Computed values

According to PBE+D3, La3PbN in Pm-3m, No. 221 (pressure: 1 GPa) (remark: without LO-TO splitting) has a highest-frequency Γ mode without LO–TO splitting of 320 1/cm.
According to PBEsol, 8H-SiC (+2% (0001) biaxial strain) (remark: without LO-TO splitting) has a highest-frequency Γ mode without LO–TO splitting of 924 1/cm. When unstrained SiC (3-layer polytype, F-43m) is measured, the highest zone-centre phonon is 795 cm⁻¹ (Raman).
At the PBE level, Sn3SiC4 in P-43m (remark: without LO-TO splitting) shows a highest-frequency Γ mode without LO–TO splitting of 672 1/cm.
According to SevenNet-l3i5 (machine-learned potential), LaSb3O9 in C2221, No. 20 (remark: without LO-TO splitting) has a highest-frequency Γ mode without LO–TO splitting of 804 1/cm. When LaSb3O9 (Cmcm) is measured, the highest zone-centre phonon is 860 cm⁻¹ (powder, FTIR absorption).
According to PW91, Mg2Pb in Fm-3m, No. 225 (ε_[001] = +1.5%, uniaxial) (remark: without LO-TO splitting) has a highest-frequency Γ mode without LO–TO splitting of 199 1/cm.
According to EAM (force field), MoWCo4 in F-43m, No. 216 (remark: without LO-TO splitting) has a highest-frequency Γ mode without LO–TO splitting of 431 1/cm.
At the MACE-MPA-0+D3(BJ) (machine-learned potential) level, SiCl3 in C2/m, No. 12 (remark: without LO-TO splitting) shows a highest-frequency Γ mode without LO–TO splitting of 602 1/cm.
At the PBE+D3(BJ) level, AlBiO3 in R-3, No. 148 ((0001)-plane biaxial strain: +2.4%, cell clamped out of plane) (remark: without LO-TO splitting) shows a highest-frequency Γ mode without LO–TO splitting of 675 1/cm.